compound & symmetry & system & experimental value & functional & result \\
\hline
Ir2Cu3Al5 & No. 12 & neutral interstitial Ir, supercell of 30 atoms & - & HISS & DOS within ~0.4 eV of EF 0.252 states/eV per atom \\
Mg2YPt9 & P4/mmm & Cu substituting for Mg, 1 in 4 & - & AM05 & DOS within ~0.4 eV of EF 0.811 states/eV per atom \\
TiIrGe & P63/mmc & Zr substituting for Ti, 1 in 12 & - & SG4 & DOS within ~0.4 eV of EF 0.646 states/eV per atom \\
Fr2NbF6 & P-3m1 & neutral Nb interstitial, 27-atom cell & - & r²SCAN & DOS within ~0.4 eV of EF 0.632 states/eV per atom \\
Cu2GeSTe2 & Cm & - & - & BEEF-vdW & DOS within ~0.4 eV of EF 0.318 states/eV per atom \\
Sr5Au2Ag & No. 69 & substitutional In impurity at the Au site (site 2 of 2), substitution level 1/8 & - & HSE06 & DOS within ~0.4 eV of EF 0.587 states/eV per atom \\
Hf3Zr6N & No. 36 & substitutional F impurity at the N site, substitution level 1/4 & - & HSE06 & DOS within ~0.4 eV of EF 0.515 states/eV per atom \\
CoAlSi & No. 216 & substitutional Ga impurity at the Co site, substitution level 1/8 & - & PBEsol & DOS within ~0.4 eV of EF 0.540 states/eV per atom \\
CsCl-type uranium monoarsenide & - & substitutional Sn impurity at the As site, substitution level 1/16 & - & r²SCAN & DOS within ~0.4 eV of EF 1.159 states/eV per atom; spin polarisation near the Fermi level 79.47 %; net spin magnetisation per cell 46.62 μ_B; maximum spin magnetic moment on a single atom 2.803 μ_B \\
Ba4PdAg3 & Pmm2 & Pt substituting for Pd, 1 in 4 & - & PBEsol & DOS within ~0.4 eV of EF 0.684 states/eV per atom \\
CrGaAl2 & No. 139 & neutral Cr on the Ga site, supercell of 32 atoms & - & LDA & DOS within ~0.4 eV of EF 0.469 states/eV per atom; spin polarisation near the Fermi level 11.07 %; net spin magnetisation per cell 3.006 μ_B; maximum spin magnetic moment on a single atom 2.960 μ_B \\
gamma′-trinickel aluminide & - & - & ordered moment 0.075 μB (cubic Cu3Au type (L1_2), for Ni, magnetisation) & HSEsol & DOS within ~0.4 eV of EF 0.238 states/eV per atom; spin polarisation near the Fermi level -8.38 %; maximum spin magnetic moment on a single atom 0.501 μ_B \\
MgLa3Al2 & No. 164 & substitutional Zr impurity at the La site (next to 4 Al and 4 Mg), substitution level 1/18 & - & r2SCAN+SOC & DOS within ~0.4 eV of EF 0.655 states/eV per atom \\
Ti2CoNi2Si10 & R-3m & neutral Si vacancy (next to 1 Co, 3 Ni and 6 Si), 45-atom cell & - & vdW-DF-cx & DOS within ~0.4 eV of EF 0.350 states/eV per atom \\
Sc8CN3S3 & R-3m & - & - & PBEsol & DOS within ~0.4 eV of EF 0.354 states/eV per atom \\
Ta2W3 & No. 123 & substitutional vanadium impurity at the W site (site 3 of 4), substitution level 1/24 & - & r2SCAN+SOC & DOS within ~0.4 eV of EF 0.638 states/eV per atom \\
Au3F8 & P21/c & O substituting for F (site 1 of 4), 6.25% O & - & rVV10 & DOS within ~0.4 eV of EF 0.302 states/eV per atom \\
D019 MoIr3 & - & substitutional Ti impurity at the Ir site, substitution level 1/18 & - & HSE06 & DOS within ~0.4 eV of EF 0.522 states/eV per atom \\
IrIn6 & No. 123 & substitutional Cu impurity at the Ir site, substitution level 1/4 & - & PBEsol & DOS within ~0.4 eV of EF 0.470 states/eV per atom \\
Ba2Zn & No. 139 & - & - & HSE06 & DOS within ~0.4 eV of EF 0.852 states/eV per atom \\
Zr6C3O2 & No. 12 & - & - & HSE12s & DOS within ~0.4 eV of EF 0.249 states/eV per atom \\
WNi12Zn3 & No. 123 & substitutional Co impurity at the Ni site (site 4 of 5), Co doping level: 8.33% & - & r²SCAN & DOS within ~0.4 eV of EF 0.728 states/eV per atom; spin polarisation near the Fermi level -52.33 %; net spin magnetisation per cell 4.033 μ_B; maximum spin magnetic moment on a single atom 1.115 μ_B \\
TiMnGaC & P-6m2 & neutral Mn vacancy, 32-atom cell & - & r²SCAN & DOS within ~0.4 eV of EF 0.465 states/eV per atom; spin polarisation near the Fermi level 15.34 %; net spin magnetisation per cell 14.1 μ_B; maximum spin magnetic moment on a single atom 2.434 μ_B \\
CrNbCN & No. 123 & - & - & r²SCAN & DOS within ~0.4 eV of EF 0.340 states/eV per atom; maximum spin magnetic moment on a single atom 2.631 μ_B \\